Q: What does rMS-RPBEl give for tetragonal Pt<sub>2</sub>Si (under uniaxial strain of -2% in the [110] direction)?
A: The volume per atom is 15 A^3/atom.
When unstrained Pt2Si (I4/mmm) is measured, the volume is 15.49 Å³/atom (diffraction).

Task: estimate the DFT (r2SCAN) result for rhombohedral Ga<sub>5</sub>InBAs<sub>7</sub> (R3m).
Answer: lattice parameter a 3.972 Å, c lattice constant 68.53 Å, mass density 5.313 g cm⁻³ and avg. NN distance r<sub>NN</sub> 2.389 Å

Q: What does DFT (LDA) give for gamma-Mg<sub>2</sub>GeO<sub>4</sub> (remark: doubtful: it includes the strain energy of another functional's geometry)?
A: The formation energy from the elements is -2.7 eV/atom.

Task: estimate the DFT-PBEsol result for monoclinic Hg<sub>2</sub>Mg<sub>2</sub>Se<sub>3</sub>Te (Cm) (lattice fixed to that of Cd<sub>2</sub>Hg<sub>2</sub>Se<sub>3</sub>Te).
Answer: computed energy band gap 0.0 eV

Task: estimate the GFN1-xTB (tight binding) result for rhombohedral GeSi<sub>4</sub>C<sub>2</sub> (R3m) (+1% (0001) biaxial strain).
Answer: computed energy band gap 0.0 eV

Task: estimate the r²SCAN+rVV10 result for WSn2S6 (C2/m) (on the lattice of WV2S6).
Answer: average DOS within approximately ±0.2 eV of the Fermi level 0.450 states/eV per atom

Task: estimate the optB88-vdW result for hexagonal ordered Si<sub>0.5</sub>Ge<sub>0.5</sub> (P-6m2).
Answer: Θ<sub>D</sub> (elastic) 444.6 K

Task: estimate the SevenNet-0 (machine-learned potential) result for orthorhombic CuAgS (Cmcm) (-2% (001) biaxial strain) (remark: without LO-TO splitting).
Answer: highest-frequency Γ mode without LO–TO splitting 293 1/cm

Task: estimate the hybrid DFT (HSE06) result for tetragonal InAu<sub>4</sub>Ca<sub>5</sub> (P4/mmm).
Answer: average DOS within approximately ±0.2 eV of the Fermi level 0.448 states/eV per atom

Q: What does DFT-PBEsol give for Hf5Zn3 (P4/mmm)?
A: The average DOS within approximately ±0.2 eV of the Fermi level is 0.660 states/eV per atom.

Q: What does DFT (r2SCAN) give for monoclinic Sn<sub>2</sub>Pt<sub>3</sub>NiLa<sub>4</sub> (Cm)?
A: The computed energy band gap is 0.0 eV.

Q: What does PET-MAD-S 1.6 (machine-learned potential) give for Sc2CS (R-3m)?
A: The volume per atom is 15 A^3/atom.

Task: estimate the SG4 result for tetragonal PbCaTe<sub>2</sub> (P4/mmm).
Answer: formation energy from the elements -1.0 eV/atom

Task: estimate the DFT (r2SCAN) result for hexagonal Ga<sub>2</sub>PdPtTi<sub>2</sub> (P-6m2).
Answer: average DOS within approximately ±0.2 eV of the Fermi level 0.590 states/eV per atom

Task: estimate the r²SCAN+rVV10 result for Y3CoC4 (C2/m) (on the lattice of Ca3CoC4).
Answer: average DOS within approximately ±0.2 eV of the Fermi level 0.343 states/eV per atom

Task: estimate the DFT (r2SCAN) result for monoclinic Pb<sub>3</sub>Ge<sub>5</sub>Se<sub>2</sub>Te<sub>6</sub> (Cm) (under uniaxial strain of -0.5% in the [100] direction).
Answer: lattice parameter a 7.882 Å, unit-cell parameter b 4.281 Å, c lattice constant 28.20 Å, mass density 6.671 g cm⁻³, avg. NN distance r<sub>NN</sub> 2.812 Å and shortest Ge nearest-neighbour distance 2.561 Å

Task: estimate the DFT-PBEsol result for cubic YbNaCs<sub>2</sub>I<sub>6</sub> (Fm-3m).
Answer: K<sub>0</sub> 14 GPa

Q: What does DFT (r2SCAN) give for orthorhombic V<sub>2</sub>Co<sub>2</sub>Hf<sub>3</sub>Si<sub>5</sub> (Pmm2)?
A: The total magnetic moment per atom is 0.4 μB per atom.

Task: estimate the SevenNet-l3i5 (machine-learned potential) result for trigonal IrBa<sub>6</sub>O (P-31m).
Answer: formation energy from the elements -0.8 eV/atom

Task: estimate the DFT (LDA) result for tetragonal Ti<sub>5</sub>Se<sub>4</sub> (I4/m).
Answer: average DOS within approximately ±0.2 eV of the Fermi level 0.722 states/eV per atom

Q: What does DFT-PBEsol give for tetragonal NiPd<sub>2</sub>Sc (P4/mmm) (alternating spin-up and spin-down (110) planes)?
A: The mass density is 9.159 g cm⁻³ and the avg. NN distance r<sub>NN</sub> is 2.712 Å.

Q: What does hybrid DFT (HSE06) give for Nb3MoAl4 (P-1)?
A: The computed energy band gap is 0.0 eV.

Task: estimate the hybrid DFT (HSE06) result for KAlSe2 (I4/mcm) (+1.2% biaxial strain in the (001) plane).
Answer: volume per atom 27 A^3/atom

Task: estimate the PET-OMat-S (machine-learned potential) result for trigonal SnPdAg<sub>2</sub> (P3m1).
Answer: K<sub>0</sub> 77 GPa